{"formula": "CoB", "sg": "Pnma", "xc": "BLYP", "remark": "doubtful", "electronic DOS in a window of about ±0.2 eV centered on the Fermi energy [states/eV per atom]": 0.206}
{"formula": "CsKH2F4", "sg": "I422", "xc": "DFT (PBEsol)", "lattice parameter a [Å]": 5.927, "c-axis length [Å]": 7.332}
{"formula": "Ru2PAs", "sg": "Pmn21", "case": "(100) surface, 8.0 Å film", "xc": "DFT (PBEsol)", "average nearest-neighbor distance [Å]": 2.330, "distance between the top and bottom atomic planes of the slab [Å]": 6.813, "minimum distance between any two atoms [Å]": 2.217}
{"formula": "CGe4Si7", "sg": "Cm", "case": "substitutional gallium on the germanium site (Ga_Ge) (next to 2 Ge and 2 Si), 25% Ga-doped", "xc": "r2SCAN+rVV10", "electronic DOS in a window of about ±0.4 eV centered on the Fermi energy [states/eV per atom]": 0.133}
{"formula": "Ta2WMo2(010)", "sg": "Fmmm", "case": "film thickness 6.9 Å", "xc": "EAM (force field)", "specific surface energy [J m-2]": 2.19}
{"formula": "TaMnSi4(100)", "sg": "C2/m", "case": "film thickness 11.7 Å", "xc": "DFT (PBE)", "average nearest-neighbor distance [Å]": 2.481, "distance between the top and bottom atomic planes of the slab [Å]": 10.27, "minimum distance between any two atoms [Å]": 2.394}
{"formula": "Sb4S3SeTe2", "case": "neutral missing tellurium atom (v_Te) (6-fold site) in a sheet, pure-element reservoirs, 20-atom supercell", "xc": "PBEsol+D3", "remark": "doubtful: it includes the strain energy of another functional's geometry", "E_form [eV]": 1.60}
{"formula": "HfSiO4 (hafnium(IV) silicate)", "sg": "Cmmm", "case": "(010) surface plane, film thickness 13.0 Å", "xc": "revTPSS", "ionization potential (IP) [eV]": 7.25}
{"formula": "PtTe", "sg": "R-3m", "case": "two-dimensional crystal, 1-layer", "xc": "r2SCAN meta-GGA", "WF [eV]": 4.75}
{"formula": "Fe3NiB2", "sg": "Fmm2", "xc": "revPBE", "electronic DOS in a window of about ±0.4 eV centered on the Fermi energy [states/eV per atom]": 0.725, "spin polarisation in the vicinity of the Fermi level [%]": -19.17, "maximum spin magnetic moment on a single atom [Bohr magnetons]": 2.043}
{"formula": "PdNiGe2(100)", "sg": "Pmn21", "case": "film thickness 5.3 Å", "xc": "DFT (PBE)", "WF [eV]": 4.35}
{"formula": "TaNbC2", "sg": "C2", "xc": "PET-OMat-S (machine-learned potential)", "mean atomic volume [Å^3/atom]": 12.3}
{"formula": "coloradoite (mercury(II) telluride)", "xc": "Stillinger-Weber (force field)", "mean atomic volume [Å^3/atom]": 33.7, "observed": "volume 33.70 Å³/atom (diffraction)"}
{"formula": "In3Al2PAs4", "sg": "Cm", "xc": "PET-OMat-S (machine-learned potential)", "remark": "without LO-TO splitting", "ω_max(Γ) [1/cm]": 395}
{"formula": "Ga5AlP6", "sg": "P3m1", "xc": "HSE06 hybrid DFT", "calculated widest band gap in the vicinity of the Fermi level [eV]": 2.299, "calculated electronic gap between occupied and empty levels [eV]": 2.299}
{"formula": "ordered In0.25Ga0.75As", "sg": "Amm2", "case": "substitutional zinc on the indium site (Zn_In), site fraction 1/4", "xc": "r2SCAN meta-GGA", "substitution energy [eV]": 0.44}
{"formula": "Nb4Ta2C3", "sg": "C2/m", "xc": "r2SCAN meta-GGA", "electronic DOS in a window of about ±0.2 eV centered on the Fermi energy [states/eV per atom]": 0.262}
{"formula": "Nb4C2PS(11-20)", "sg": "P-6m2", "case": "film thickness 6.6 Å", "xc": "DFT (PBE)", "WF [eV]": 4.09}
{"formula": "Al2Cu(100)", "sg": "C2/m", "case": "film thickness 4.0 Å", "xc": "DFT (PBEsol)", "calculated E_gap [eV]": 0.00, "observed": "bulk Al2Cu (Al2Cu type, I4/mcm): band gap 0 eV (a metal, no gap)"}
{"formula": "CoCu3Al2(11-20)", "sg": "R-3m", "case": "film thickness 3.9 Å", "xc": "DFT (PBEsol)", "specific surface energy [J m-2]": 1.22}
{"formula": "ordered In1.5Al0.5O3", "sg": "R3", "case": "neutral missing aluminum atom (v_Al), 40 atoms per supercell", "xc": "DFT (PBE)", "average outward breathing displacement of the defect's nearest neighbours [Å]": 0.234, "greatest distance moved by any host atom [Å]": 0.269}
{"formula": "NaCdP", "sg": "P63mc", "case": "neutral P interstitial, 24-atom cell, from the pure elements", "xc": "MACE-MPA-0 (machine-learned potential)", "E_form [eV]": 0.65}
{"formula": "Li2FCl(11-20)", "sg": "P3m1", "case": "film thickness 14.2 Å", "xc": "r2SCAN meta-GGA", "E_vac − E_CBM [eV]": 1.49}
{"formula": "Ga5BP6", "sg": "P3m1", "case": "substitutional sulfur on the phosphorus site (S_P) (site 3 of 6), site fraction 1/18", "xc": "MS2", "calculated widest band gap in the vicinity of the Fermi level [eV]": 1.062, "calculated electronic gap between occupied and empty levels [eV]": 0.000}